compound, space group, functional, remark, shear modulus (Hill average) [GPa], Young's modulus (Hill average) [GPa], elastic constant C11 [GPa], elastic constant C12 [GPa], elastic constant C13 [GPa], expt.
trigonal Se, P3121, DFT (PBE), doubtful: it relaxed to a cell whose proportions differ from the given one's by over 8%, 7.86, 18.82, 9.46, 2.40, 9.71, "shear modulus = 9.2 GPa (trigonal, isotropic value for single-crystal data), Young's modulus = 23.4 GPa (hexagonal, isotropic average of single-crystal elastic constants, ultrasonics), C11 = 18.7 GPa (hexagonal, single crystal, 300 K), C12 = 7.1 GPa (hexagonal, single crystal, 300 K), C13 = 20.2 GPa (single crystal)"